formula & space group & case & theory & remark & result & lab value \\
\hline
Au2Lu & P6/mmm, No. 191 & +2.4% uniaxial strain parallel to [0001] & DFT-PBEsol & doubtful & energy relative to the unstrained cell 4.136 meV/atom & - \\
Cu2ZnSnS2Se2 & P1 & P1 order with 50% unlike pairs & optB88-vdW & doubtful: it includes the strain energy of another functional's geometry & energy relative to the C2 order 3.373 meV/atom & - \\
CaEuFe4Si4 & Cmmm, No. 65 & (010) biaxial strain, ε = -3% & DFT-HSE06 & - & net moment 1.81 μB/atom & - \\
IrSbTe & P2_13, No. 198 & +2% biaxial strain parallel to (111), zero out-of-plane strain & DFT-r2SCAN & - & calculated band gap 0.89 eV & - \\
Mn7N2Pd & P4/mmm, No. 123 & - & DFT-r2SCAN & not the ground state; doubtful: the cells may be in different spin or electronic states, so their differences needn't come from the stated change & net moment 1.99 μB/atom & - \\
Ag4HfSc3 & I4/mmm, No. 139 & ordered I4/mmm structure with 50% unlike-atom pairs & DFT-r2SCAN & - & density of states within about 0.4 eV of the Fermi level 0.959 states/eV per atom; energy relative to the P4/mmm order 4.892 meV/atom & - \\
O3W & P-42_1m, No. 113 & (110) biaxial strain, ε = +1.5% & MACE-MPA-0 (machine-learned potential) & - & volume 14.7 Å³/atom & unstrained O3W (P21/c): volume = 13.24 Å³/atom (diffraction) \\
C2Lu2N4O & C2/c, No. 15 & (001) biaxial strain, ε = -1% & DFT-r2SCAN & - & volume 11.1 Å³/atom & - \\